C10H9NO2Se (P-1): calculated and measured properties

Volume
- calculated, r2SCAN+rVV10: 9.65 Å³/atom
- lab: 10.50 Å³/atom (298 K, diffraction)